Calculated properties

Zn2PN3 (Cmc21)
functional: DFT (r2SCAN)
shear modulus of elasticity: 105 GPa
Young's modulus: 266 GPa

ruthenium disulfide (Pnnm)
functional: DFT (r2SCAN)
volume per atom: 15 Å3/atom
measured: RuS2 (Pa-3): volume = 14.72 Å³/atom (diffraction)

Ca6CBi2 (P4/mmm)
functional: hybrid DFT (HSE06)
calculated electronic band gap: 0.6 eV

Pt4Lu3 (R-3)
functional: DFT (r2SCAN)
calculated electronic band gap: 0.0 eV